First-principles data

DFT (r2SCAN) gives tetragonal AlRbF4 in P4/mmm, no. 123 a mean atomic volume of 14.0 Å^3/atom. In experiments on it, the volume is 14.07 Å³/atom (diffraction).